MACE-MPA-0 (machine-learned potential) gives CsRb3Gd4S8 (R-3m) (remark: without LO-TO splitting) an ω$_{max}$(Γ) of 263 cm^-1.
AM05 gives tetragonal In7 N2 P5 (I-4m2) a calculated energy gap of 0.0 eV.
r²SCAN gives trigonal B4 In2 P1 Sb5 (P3m1) a density ρ of 5.691 g/cc, a mean nearest-neighbour distance of 2.303 Å, a cell length a of 3.481 Å, a lattice parameter c of 25.37 Å and a ⟨d⟩ from the B site to its 4 NNs of 2.198 Å.
r²SCAN gives orthorhombic Mo1 Ru5 (Cmmm) ((001)-plane biaxial strain: -2%) an average DOS within approximately ±0.2 eV of the Fermi level of 1.026 states/eV per atom, an energy difference ΔE with respect to the unstrained lattice of 16.14 meV/atom and a direction-averaged in-plane stress σ$_{ip}$ (positive for tension) of -9.396 GPa.
GGA-PBEsol gives tetragonal Bi2 Ni1 Sc1 (P4/nmm) a heat of formation of -0.4 eV/atom.
vdW-DF predicts that rhombohedral O6 Sc3 Y1 (R-3) (remark: doubtful) has a directional harmonic mean hole mass ⟨1/m$_{h}$*⟩⁻¹ of 2.211 m_0.
r2SCAN+D3(BJ) gives CuInBr4 (C2/m) a density ρ of 5.157 g/cc, a mean nearest-neighbour distance of 2.654 Å, a cell length a of 12.65 Å, a unit cell dimension b of 3.879 Å, a lattice parameter c of 6.637 Å and a β (conventional cell) of 100.2 °.
r²SCAN predicts that rhombohedral Al12 Cu1 Rh1 (R-3) has a volume of 15 Å3/atom.
HSE gives tetragonal Al2 Bi1 Lu1 O6 (P4/mmm) a volume of 10 Å3/atom.
As measured, Fe3Ge (P63/mmc) has a net moment of 1.64 μB/atom (give or take 0.09, at 5 K, by vibrating-sample magnetometry, on a polycrystal). DFT-LDA predicts that D019 Fe$_{3}$Ge (magnetic ordering: 90° spiral) has a net magnetic moment μ of 0.0 μ_B/atom.
PBEsol+D3 gives trigonal F2 O6 P2 Pb1 (P-3) (remark: doubtful: it includes the strain energy of another functional's geometry) a heat of formation of -2.0 eV/atom.
MS2 predicts that ScZrBi (I4/mmm) has an average DOS within approximately ±0.2 eV of the Fermi level of 1.023 states/eV per atom.
WC predicts that trigonal C3 Nb1 W1 Zr1 (P3m1) (remark: doubtful: it includes the strain energy of another functional's geometry) has a heat of formation of -0.5 eV/atom.
GGA-PBEsol gives trigonal F6 Ga1 Ni1 Tl1 (P312) a bulk elastic modulus of 45 GPa.
rev-vdW-DF2 gives CuP2MoSe6 (C2/m) an average DOS within approximately ±0.4 eV of the Fermi level of 0.497 states/eV per atom, a near-E$_{F}$ spin polarization of -0.20 %, a highest spin moment of any atom of 0.196 μ_B and a ΔE relative to the C2 configuration of -12.63 meV/atom.
r2SCAN+D3(BJ)-ATM gives tetragonal Li10 O9 Zn4 (P4$_{2}$/nmc) an average electron effective mass of 0.53 m_0.
GGA-PBEsol predicts that cubic Cu3 Pt1 (Pm-3m) ((110)-plane biaxial strain: +1%) has an average DOS within approximately ±0.2 eV of the Fermi level of 0.486 states/eV per atom, an energy difference ΔE with respect to the unstrained lattice of 2.229 meV/atom and a direction-averaged in-plane stress σ$_{ip}$ (positive for tension) of 2.970 GPa.
DFT-LDA predicts that hexagonal Hf1 Mo4 N2 Si1 (P-6m2) has a heat of formation of -0.4 eV/atom.
PBEsol+SOC predicts that orthorhombic Ge3 S4 Sn1 (Pmmm) has an average DOS within approximately ±0.2 eV of the Fermi level of 0.040 states/eV per atom.
OFR2 predicts that orthorhombic Fe1 Ni4 Pt1 (Cmmm) (remark: doubtful: it includes the strain energy of another functional's geometry) has a heat of formation of -0.1 eV/atom.
GGA-PBEsol predicts that rhombohedral Mg5 S1 Se1 Te3 (R3m) (under uniaxial strain of +1.2% in the [1-100] direction) has an average electron effective mass of 0.20 m_0.
In the lab, MgGeO3 (Pbca) shows an optical gap of 5.68 eV (polycrystal, 295 K, diffuse reflectance). PBEsol+D3(BJ) gives post-perovskite magnesium metagermanate (Cmcm) a calculated direct band gap of 2.957 eV.
GGA-PBEsol gives ScInS2 (P-3m1) a lowest optical-branch frequency at the BZ center (negative for an imaginary mode) of 36.57 cm^-1.
r2SCAN+SOC gives orthorhombic As3 Ga1 In3 Sb1 (Amm2) a heat of formation of -0.4 eV/atom.
r²SCAN predicts that cubic K3 O4 Sb1 (P-43n) has a density ρ of 3.061 g/cc, a mean nearest-neighbour distance of 2.187 Å, a cell length a of 6.902 Å and a ⟨d⟩ from the K site to its 4 NNs of 2.675 Å.
r²SCAN gives orthorhombic B1 In3 P4 (Imm2) (biaxially strained by +2.4% in the (001) plane, cell otherwise fixed) a mean nearest-neighbour distance of 2.321 Å, a shortest P–neighbor distance in the first coordination shell of 1.788 Å and a largest P–ligand distance in the first coordination shell of 2.633 Å.
DFT-LDA predicts that trigonal Cr2 Ga2 Se5 (P-3m1) (remark: doubtful) has a near-E$_{F}$ spin polarization of 49.29 %.
HSE gives tetragonal Ge6 Mn1 Ni4 (I-42m) a calculated energy gap of 0.0 eV.
PET-OMat-S (machine-learned potential) predicts that tetragonal Ba1 La4 Y4 (I4/mmm) has a lowest optical-branch frequency at the BZ center (negative for an imaginary mode) of 54.95 cm^-1.
HSE predicts that IrRh6In (P4/mmm) (-1.5% uniaxial strain along [001]) has an average DOS within approximately ±0.2 eV of the Fermi level of 0.575 states/eV per atom.
r²SCAN gives tetragonal Co1 Ga8 La2 (P4/mmm) (under uniaxial strain of -1% in the [100] direction) an average DOS within approximately ±0.4 eV of the Fermi level of 0.377 states/eV per atom, an energy difference ΔE with respect to the unstrained lattice of 1.044 meV/atom and a uniaxial stress σ (positive in tension) of -1.503 GPa.
r2SCAN-L predicts that monoclinic Hf1 Se6 Sn1 Ta1 (Cm) has a calculated energy gap of 0.0 eV.